Computed values

r2SCAN predicts that La3Si6N11 in P4bm has a shear modulus of 104 GPa, a Young's modulus of 258 GPa, a Poisson ratio of 0.24, a density of 4.87 g/cm³, a hydrostatic bulk modulus of 161 GPa and a universal anisotropy index of 0.19.
r2SCAN+rVV10 shifted to the HSE06 gap gives NpCl3F in C2/m a refractive index at long wavelengths of 1.91, an electronic permittivity of 3.64, a refractive index at 589 nm of 1.96, a birefringence at long wavelengths of 0.075, a birefringence at 589 nm of 0.092 and a Abbe number of 22.
r2SCAN predicts that BaSrMg in Pnma has a formation energy of -0.03 eV/atom.
r2SCAN gives W3FeB3 in Cmcm a states at Fermi level with spin-orbit coupling of 0.35 per eV per atom and a cohesive energy with spin-orbit coupling of 6.93 eV/atom.
r2SCAN+rVV10 predicts that Cr(C3H6O)2(SCN)2 in P-1 has an energy above hull of 218 meV/atom, a cohesive energy of 4.53 eV/atom and a density of 1.56 g/cm³.
r2SCAN gives Y2Zn6Ge3 in P-62m a mean Bader basin volume (Y) of 16.4 Å³, a mean Bader basin volume (Zn) of 15.6 Å³ and a mean Bader basin volume (Ge) of 23.1 Å³.
r2SCAN predicts that lithium monouranate (Li2UO4) in Pnma has a volume of 11.6 Å³/atom. Experiment gives it a volume of 11.73 Å³/atom (diffraction).
r2SCAN+rVV10 gives LaZn2Sb2 in P-3m1 a volume of 26.0 Å³/atom.
r2SCAN predicts that LiSi2BO6 in Ibam has a volume of 11.3 Å³/atom. Experiment gives LiSi2BO6 (P21) a volume of 11.12 Å³/atom (diffraction).
r2SCAN gives Y2TaIr4Ga3 in P-4m2 an interband ε2 (0.5 eV) of 40, an interband ε2 (0.75 eV) of 44, an interband ε2 (1 eV) of 29, an interband ε2 (1.25 eV) of 22, an interband ε2 (1.5 eV) of 26 and an interband ε2 (2 eV) of 18.
r2SCAN+U gives NiIrSbO6 in P4_2nm a volume of 10.8 Å³/atom.
r2SCAN predicts that HfNi4Zn in F-43m has an absorption of a small sphere in water (400 to 700 nm) of 17 μm²/μm³ and an absorption of a small sphere in water (700 to 1350 nm) of 3.7 μm²/μm³.
r2SCAN+rVV10 predicts that C11H18N4S3 in P2_1 has an electron mass (at 4° from a) of 1.8 m_e, an electron mass (along b) of 5.7 m_e and an electron mass (at 4° from the normal to the ab plane) of 7.0 m_e.
r2SCAN gives Y2O2Se in I4/mmm a field gradient Vzz (Y) of 6.98 ×10²¹ V/m², a field gradient's asymmetry (Y) of 0.00, a field gradient Vzz (O) of 1.30 ×10²¹ V/m², a field gradient's asymmetry (O) of 0.00, a quadrupole coupling size (O) of 0.803 MHz and a highest NQR line (O) of 0.241 MHz.
r2SCAN+U predicts that Rb2GeVF6 in Fm-3m has a nearest neighbours (V–F) of 2.09 Å, a nearest neighbours (Ge–F) of 2.22 Å and a nearest neighbours (Rb–F) of 3.05 Å.
r2SCAN predicts that MoNi2Ir in Pnma has an electrons per atom (filled shells, Mo 4d) of 5.3, a band centre from the Fermi level (filled shells, Mo 4d) of -3.53 eV, an electrons per atom (filled shells, Ni 3d) of 8.8, a band centre from the Fermi level (filled shells, Ni 3d) of -2.24 eV, an electrons per atom (filled shells, Ir 5d) of 7.9 and a band centre from the Fermi level (filled shells, Ir 5d) of -3.76 eV.